Simulation summary

MgHfIrAl (#216), on the lattice of MgHfIrGa by HSE06 hybrid DFT (remark: without LO-TO splitting) -> maximum zone-center phonon frequency (no LO-TO splitting) 331 cm⁻¹
Sr2H3Br (#164) by optPBE-vdW -> volume per atom 18.4 A^3/atom
TiMo2S5Se (P3m1) by GFN1-xTB (tight binding) (remark: doubtful: it relaxed to a cell whose proportions differ from the given one's by over 8%) -> elastic stiffness c33 77.62 GPa, elastic stiffness c44 6.37 GPa, isotropic Poisson ratio (VRH) 0.316
Si4Sn3Ge (#1) by HSE06 hybrid DFT -> average distance from Sn to its 4 nearest neighbors 2.666 Å
LiIBr2 (#166) by DFT-LDA -> formation enthalpy -1.13 eV per atom
CaMg2As2O8 (#147) by optPBE-vdW -> conduction-band effective mass 0.49 m0
HgZnSe2 (#8), at 2 GPa by evGW@r2SCAN -> calculated energy gap 1.00 eV
foordite (SnNb2O6) by GGA-PBEsol -> lowest zone-center optical phonon frequency (negative if imaginary) 62.38 cm⁻¹
LaFBrI (#160) by DD-PBE0 -> calculated energy gap 4.93 eV
SnSi2 (#141), +1.6% biaxial strain in the (110) plane by GGA-PBEsol -> volume per atom 24.8 A^3/atom
Li2PdH6 (Fm-3m) by MS1 -> calculated min. direct gap 4.429 eV
ScTiNO2 (#24) by HSE06 hybrid DFT -> theoretical density 4.316 g cm⁻³, mean NN distance 1.988 Å, lattice parameter a 5.199 Å, cell length b 5.410 Å, c-axis length 7.598 Å, mean bond length between the Sc site and its 5 nearest neighbours 2.154 Å
TiNbGe (Pmm2) by TASK -> electronic density of states near the Fermi level (within about 0.2 eV) 0.473 states/eV per atom
CaRhSn (#129) by HSE06 hybrid DFT -> electronic density of states near the Fermi level (within about 0.2 eV) 0.427 states/eV per atom
Mg3BN3 (#123) by PET-OMAD-S (machine-learned potential) -> elastic stiffness c44 38.15 GPa, isotropic Poisson ratio (VRH) 0.283, vL (polycrystal) 8.539 km s⁻¹, transverse elastic wave velocity in the polycrystal 4.697 km s⁻¹, Debye temperature from elastic wave velocities 707.4 K
PtNiAl2 (#225) by HSE06 hybrid DFT -> volume per atom 13.2 A^3/atom
Nb5Mo (#65), -3.6% uniaxial strain along [010] by TM -> volume per atom 17.3 A^3/atom
ZrTe (#129), -1.2% biaxial strain in the (001) plane by optB88-vdW -> strain energy Es 4.563 meV/atom, average in-plane stress (tensile positive) -2.217 GPa
MgCuO2 (#67), +3% uniaxial strain along [010], other dimensions held by GGA-PBEsol -> electronic density of states near the Fermi level (within about 0.2 eV) 0.259 states/eV per atom, strain energy Es 7.553 meV/atom, longitudinal stress in uniaxial tension (+) or compression (−) 8.047 GPa
In3Al3Sb2As4 (#156), -3% biaxial strain in the (11-20) plane by r2SCAN meta-GGA -> strain energy Es 19.32 meV/atom, average in-plane stress (tensile positive) -3.764 GPa
RbHgGaF6 (#149) by HISS+SOC -> calculated min. direct gap 6.030 eV, arithmetic mean of the Voigt and Reuss shear moduli 11.36 GPa, aggregate Young's modulus Y (VRH) 30.39 GPa, elastic stiffness c11 70.36 GPa, elastic stiffness c12 48.24 GPa, elastic stiffness c13 17.22 GPa
Ge3S5Se (#8) by rVV10 -> formation enthalpy -0.25 eV per atom
Ti3GaC (#221) by PET-OMat-S (machine-learned potential) -> arithmetic mean of the Voigt and Reuss shear moduli 85.74 GPa, aggregate Young's modulus Y (VRH) 215.9 GPa, elastic stiffness c11 293.7 GPa, elastic stiffness c12 77.14 GPa, elastic stiffness c44 73.30 GPa, isotropic Poisson ratio (VRH) 0.259
TiPtAl2 (P4/mmm) by PET-OMat-S (machine-learned potential) -> arithmetic mean of the Voigt and Reuss shear moduli 52.12 GPa, aggregate Young's modulus Y (VRH) 138.0 GPa, elastic stiffness c11 178.0 GPa, elastic stiffness c12 98.81 GPa, elastic stiffness c13 117.9 GPa, elastic stiffness c33 153.1 GPa
PdCu3 (#25) by GGA-PBEsol -> volume per atom 12.3 A^3/atom [measured: PdCu3 (P4/mmm): volume 12.50 Å³/atom (diffraction)]
KLiTlSb (#160) by HSE12 -> calculated min. direct gap 1.451 eV
pyroxene-type BiGaO3, -0.75% biaxial strain in the (010) plane by r2SCAN meta-GGA -> lattice parameter a 5.391 Å, cell length b 5.173 Å, c-axis length 9.895 Å, theoretical density 7.864 g cm⁻³, mean NN distance 1.917 Å, shortest center-to-vertex distance in the Ga coordination polyhedron 1.846 Å [measured: BiGaO3 (Pcca): a = 5.416, b = 5.133, c = 9.937 Å (time-of-flight neutron powder diffraction, on the paper's own axes)]
InGeSb (P213), on the lattice of AuGeSb by HSE06 hybrid DFT -> lowest zone-center optical phonon frequency (negative if imaginary) -45.71 cm⁻¹
TiCr2 (Fd-3m) by HSE06 hybrid DFT -> volume per atom 13.0 A^3/atom [measured: TiCr2 (P63/mmc): volume 14.05 Å³/atom (diffraction)]
B2NAs (#115), at 2.5 GPa by ωB97X -> calculated min. direct gap 5.594 eV
1T-PdSe2 (#164) by PBEsol+DMFT -> maximum long-time d-shell magnetic moment in the paramagnetic phase 0.020 μ_B, max. d-shell μ_inst 0.951 μ_B, mass enhancement factor 1.036
Ca2SeH2 (I4/mmm) by MACE-MPA-0 (machine-learned potential) -> elastic stiffness c44 25.53 GPa, isotropic Poisson ratio (VRH) 0.236, vL (polycrystal) 5.486 km s⁻¹, transverse elastic wave velocity in the polycrystal 3.225 km s⁻¹, Debye temperature from elastic wave velocities 415.6 K